Simulation summary

crystal	space group	case	method	remark	result	experiment
Bi2Sb2SeSTe4	#10	-	LDA	without LO-TO splitting	highest phonon wavenumber at q = 0 (without LO–TO splitting) 183 cm-1	-
AlSb (aluminium antimonide)	#136	-1.5% strain along the [110] axis, no transverse cell relaxation	HSE06	-	theoretical electronic band gap 1.3 eV	unstrained AlSb (F-43m): band gap 1.6 eV
Zr3Se4Te2	#164	-	rVV10	-	lowest zone-centre optic mode frequency (negative when imaginary) 20.47 cm-1	-
CrPt2Pd	P4/mmm	-	HSE06	-	density of states within about 0.2 eV of the Fermi energy 0.674 states/eV per atom; DOS spin polarization near E_F 54.25 %; max. atomic spin moment m_s 3.559 Bohr magnetons	-
Zn2CdMg2Te5	#119	-	r2SCAN	-	theoretical electronic band gap 1.9 eV	-
Nb2AlC	R-3m	+1.5% biaxial strain in the (0001) plane	r2SCAN	without LO-TO splitting	highest phonon wavenumber at q = 0 (without LO–TO splitting) 627 cm-1	-
NiSc2Mg2	#69	-	HSE12s	-	density of states within about 0.4 eV of the Fermi energy 0.449 states/eV per atom	-
WMoRh2	P4/mmm	-	HSE06	-	density of states within about 0.2 eV of the Fermi energy 0.349 states/eV per atom; mean carrier speed at the Fermi energy 9.775 10⁵ m/s	-
Ru3HfB	#221	-	SevenNet-l3i5 (machine-learned potential)	-	formation energy from the elements -0.6 eV/atom	-
CrCo2Al	Fm-3m	+1% biaxial strain in the (001) plane	PBEsol	-	density of states within about 0.2 eV of the Fermi energy 0.999 states/eV per atom; mean carrier speed at the Fermi energy 1.240 10⁵ m/s; DOS spin polarization near E_F 99.35 %; max. atomic spin moment m_s 1.472 Bohr magnetons; E(ε) − E(0) 1.684 meV per atom; half-trace of the in-plane stress tensor (compression negative) 2.343 GPa	-
Ga4InAs5	#160	-	PBEsol	-	elastic constant C44 33.57 GPa; Poisson's ratio (Hill) 0.256; Vickers hardness (empirical model) 5.712 GPa; polycrystalline longitudinal elastic wave velocity v_l 4.635 km s⁻¹; shear sound speed (polycrystalline) 2.654 km s⁻¹; elastic Debye temperature θ_D 305.4 K	-
SnPbMg2Te4	#25	-	PBEsol	doubtful	static k value 76	-
InZn2Cu3Hf3Mg3	#44	-	PBEsol	-	density of states within about 0.4 eV of the Fermi energy 0.364 states/eV per atom; polycrystalline shear modulus in the Voigt-Reuss-Hill approximation 46.26 GPa; Young's modulus (Voigt–Reuss–Hill average) 120.5 GPa; maximum phonon frequency at Γ (simulation cell) 284.0 cm-1; E_mix (ref. MgHfCuZn and MgHfCuIn, both F-43m) -0.701 meV per atom; Poisson's ratio (Hill) 0.302	-
Li2CdSiSeS2Te	P1	-	PET-MAD-S 1.6 (machine-learned potential)	-	shear sound speed (polycrystalline) 2.168 km s⁻¹; elastic Debye temperature θ_D 251.8 K	-
In2PAs	#12	-	r2SCAN	-	formation energy from the elements -0.2 eV/atom	-
YAgGa2Al	I-4m2	-	TM	-	formation energy from the elements -0.5 eV/atom	-
PtPd5Ta4	#65	-	vdW-DF2	-	cell volume per atom 18 Å^3/atom	-
ZnIrBa2N	#123	-	N12	without LO-TO splitting	highest phonon wavenumber at q = 0 (without LO–TO splitting) 855 cm-1	-
monoclinic ZrO2	P21/c	at 10 GPa	HSE03	-	theoretical electronic band gap 5.5 eV	ZrO2 (P21/c) at ambient pressure: band gap 5.5 eV
InTi2	#63	-2.25% (001) biaxial strain, out-of-plane dimension fixed	PET-OMat-S (machine-learned potential)	-	E(ε) − E(0) 14.88 meV per atom; half-trace of the in-plane stress tensor (compression negative) -6.068 GPa	-
Ba2SrO3	Cmcm	at 4.5 GPa	r2SCAN	-	cell volume per atom 18 Å^3/atom	-
ScIn2N3	P3m1	+1% biaxial strain in the (0001) plane	PBEsol	-	E(ε) − E(0) 2.461 meV per atom; half-trace of the in-plane stress tensor (compression negative) 2.651 GPa	-
TaVC	P31m	-	r2SCAN	-	electrical resistivity at 300 K 35 micro-ohm cm	-
Zr2SnBaO6	#44	-	rSCAN	-	hole effective mass (harmonic mean over directions) 1.032 mₑ	-